{"formula": "Ir4Rh2NiAl7", "sg": "C2/m", "xc": "SOGGA", "remark": "doubtful: it includes the strain energy of another functional's geometry", "enthalpy of formation [eV atom⁻¹]": -0.92}
{"formula": "Ti2Fe2RhNiAl2", "sg": "P-4m2", "xc": "PBEsol", "theoretical density [g cm⁻³]": 7.041, "avg. NN distance rNN [Å]": 2.521, "unit-cell parameter a [Å]": 4.132, "unit-cell edge length c [Å]": 5.843, "average Ni-site bond length (8 nearest neighbors) [Å]": 2.513}
{"formula": "In2AlAsSb2", "sg": "#22", "case": "uniaxially strained by +3% along [001]", "xc": "r2SCAN", "unit-cell parameter a [Å]": 3.094, "b-axis length [Å]": 7.856, "unit-cell edge length c [Å]": 24.73, "theoretical density [g cm⁻³]": 6.354, "avg. NN distance rNN [Å]": 2.835, "shortest In nearest-neighbour distance [Å]": 2.860}
{"formula": "Ni3Ag2Cu2 intermetallic", "sg": "#12", "xc": "HSE12s", "remark": "doubtful: the cell isn't fully relaxed", "magnetic moment per atom [Bohr magnetons per atom]": 0.42}
{"formula": "Ba6SSe3Te2", "sg": "#12", "case": "biaxially strained by -1.6% in the (100) plane", "xc": "PET-OMat-S+D3(BJ) (machine-learned potential)", "mean atomic volume [Å³/atom]": 36.6}
{"formula": "K3SeF", "sg": "#221", "case": "in the unit cell of K3TeF", "xc": "SCAN", "harmonic mean of the directional hole effective masses [m_e]": 0.999}
{"formula": "hexagonal HfB2", "case": "uniaxially strained by +2% along [1-100]", "xc": "MACE-MPA-0 (machine-learned potential)", "mean atomic volume [Å³/atom]": 10.1, "experiment": "unstrained HfB2 (P6/mmm): volume = 9.90 Å³/atom (diffraction)"}
{"formula": "K2ZrTaO6", "sg": "Fm-3m", "case": "+2.25% biaxial strain in the (001) plane", "xc": "TM", "DOS within ~0.2 eV of EF [states/eV per atom]": 0.546}
{"formula": "Mg10N4SeS3", "sg": "#1", "xc": "PBEsol", "remark": "doubtful", "εs": 19.1}
{"formula": "Cu2PbSe2Te", "sg": "#44", "case": "in the unit cell of Cu2GeSe2Te", "xc": "r2SCAN", "calculated E_gap [eV]": 0.00}
{"formula": "Pd2AuCuSn4 intermetallic", "sg": "#164", "xc": "LDA", "DOS within ~0.4 eV of EF [states/eV per atom]": 0.358}
{"formula": "Sc2Ti6N (scandium titanium nitride)", "sg": "#225", "case": "uniaxially strained by +3% along [001]", "xc": "revTPSS", "DOS within ~0.2 eV of EF [states/eV per atom]": 1.332}